Computed values

Cd<sub>2</sub>STe (space group P3m1)
functional: PET-OMat-S (machine-learned potential)
lowest optical phonon at the zone centre (negative if imaginary): 33.63 cm⁻¹

CdInGaSe4 (space group I-4), -3% biaxial strain in the (110) plane
functional: HSE06@PBE
calculated band gap: 1.83 eV

TaNb<sub>3</sub>C<sub>4</sub> (space group Cmmm), (001) in-plane biaxial strain of +1%
functional: DFT-PBE
volume: 11.4 Å³ per atom

Li2GeTeO6 (space group R3), -1% biaxial strain in the (11-20) plane
functional: DFT-PBE
calculated smallest direct gap: 1.985 eV
measured: unstrained Li2GeTeO6 (R3): band gap = 4.65 eV (powder, diffuse reflectance)

Al<sub>2</sub>PAs (space group R3m)
functional: DFT-PBEsol
volume: 22.1 Å³ per atom

V<sub>2</sub>MoReS<sub>8</sub>, two-dimensional (2D) nanosheet, uniaxial strain of +1.5% in the sheet plane, transverse to the shortest primitive vector
functional: DFT-PBE
lattice constant a: 6.303 Å
lattice constant b: 11.16 Å
mean distance to the nearest neighbour: 2.369 Å
height between the outermost atoms: 3.037 Å
shortest distance from S to its first shell of neighbours: 2.347 Å
longest distance from S to its first shell of neighbours: 2.407 Å

LuFeTe3 (space group Pm-3m), on the lattice of LaFeTe3
functional: DFT (LDA)
calculated band gap: 0.00 eV

InGa<sub>2</sub>Al<sub>3</sub>N<sub>6</sub> (space group P31m)
functional: DFT-PBE
volume: 11.8 Å³ per atom

PtIrSi (space group F-43m)
functional: DFT-PBEsol
density of states within about 0.2 eV of the Fermi level: 0.309 states/eV per atom
mean Fermi velocity: 10.11 10⁵ m/s

zinc blende copper(I) bromide, +2% [111] uniaxial strain
functional: GFN1-xTB (tight binding)
remark: without LO-TO splitting
highest zone-center phonon frequency: 168 cm⁻¹
measured: unstrained CuBr (F-43m): highest zone-centre phonon = 135 cm⁻¹ (77 K, inelastic neutron scattering)

SnGeO2, sheet
functional: DFT-PBE
electron affinity: 2.48 eV

zinc blende gallium antimonide (space group F-43m), (110) in-plane biaxial strain of +2.4%
functional: DFT (LDA)
energy relative to the unstrained cell: 10.60 meV/atom
mean in-plane stress, positive in tension: 2.601 GPa

MgZnO<sub>2</sub> (space group Pmn2<sub>1</sub>), +2% (001) biaxial strain, out-of-plane dimension fixed
functional: HSE06@PBE
calculated band gap: 3.54 eV
measured: Mg0.5Zn0.5O (alloy): band gap = 4.5 eV (film, metastable solid solution)

MnZnTe<sub>2</sub> (space group R-3m), +1.6% [0001] uniaxial strain
functional: DFT-PBEsol
lattice constant a: 3.865 Å
lattice constant c: 20.57 Å
density: 7.030 g/cm³
mean distance to the nearest neighbour: 2.783 Å
shortest distance from Mn to its first shell of neighbours: 2.751 Å
longest distance from Mn to its first shell of neighbours: 2.751 Å

Ni<sub>6</sub>InAs (space group P4/mmm), (100) in-plane biaxial strain of +1.2%
functional: rSCAN
remark: doubtful
density of states within about 0.2 eV of the Fermi level: 0.594 states/eV per atom

NbW<sub>3</sub>S<sub>8</sub> (space group Pm)
functional: rev-vdW-DF2
density of states within about 0.4 eV of the Fermi level: 0.394 states/eV per atom

SnPSe<sub>3</sub> (space group P2<sub>1</sub>/c), -1% [100] uniaxial strain
functional: DFT (LDA)
volume: 23.9 Å³ per atom
measured: unstrained SnPSe3 (P21/c): volume = 25.23 Å³/atom (diffraction)

hafnium germanate (space group P-42<sub>1</sub>m)
functional: DFT-PBEsol
remark: without LO-TO splitting
highest zone-center phonon frequency: 816 cm⁻¹

Nb<sub>3</sub>V<sub>3</sub>Sn<sub>2</sub> (space group R32), (0001) in-plane biaxial strain of +1.6%
functional: WC
density of states within about 0.2 eV of the Fermi level: 1.271 states/eV per atom
energy relative to the unstrained cell: 4.565 meV/atom
mean in-plane stress, positive in tension: 3.046 GPa

magnesium peroxide (space group Fm-3m)
functional: DFT-PBE
density: 3.063 g/cm³
mean distance to the nearest neighbour: 2.148 Å
lattice constant a: 4.961 Å
shortest distance from Mg to another atom: 2.148 Å
measured: MgO2 (Pa-3): density = 3.3 g/cm³

WMo<sub>2</sub> (space group Fmmm)
functional: DFT-r2SCAN
density of states within about 0.2 eV of the Fermi level: 0.492 states/eV per atom
mean Fermi velocity: 7.947 10⁵ m/s

marcasite-type ruthenium ditelluride
functional: DFT (LDA)
remark: without LO-TO splitting
highest zone-center phonon frequency: 251 cm⁻¹
measured: RuTe2 (Pa-3): highest zone-centre phonon = 247 cm⁻¹ (single crystal, 80 K, far-infrared reflectance peak)

CSiO4 (space group P-3m1)
functional: DFT-r2SCAN
remark: doubtful
mean electron effective mass: 0.43 electron masses

TiSi<sub>5</sub>N<sub>8</sub> (space group I-4)
functional: DFT (LDA)
calculated smallest direct gap: 2.727 eV